BaAl4Se7 (Pc): calculated and measured properties

Volume: lab: 25.32 Å³/atom (93 K, diffraction) | calculated: LAK 27.59 Å³/atom; vdW-DF2 28.93 Å³/atom; DFT (r2SCAN) 26.78 Å³/atom; DFT (LDA) 24.91 Å³/atom; r2SCAN-L 26.6 Å³/atom; revPBE 28.72 Å³/atom; rev-vdW-DF2 26.31 Å³/atom; DFT (PBEsol) 25.87 Å³/atom; BLYP 29.55 Å³/atom; PBE0 26.92 Å³/atom; hybrid DFT (HSE06) 26.98 Å³/atom; HSEsol 25.87 Å³/atom; vdW-DF3-opt2 26.09 Å³/atom; DFT (PBE) 27.52 Å³/atom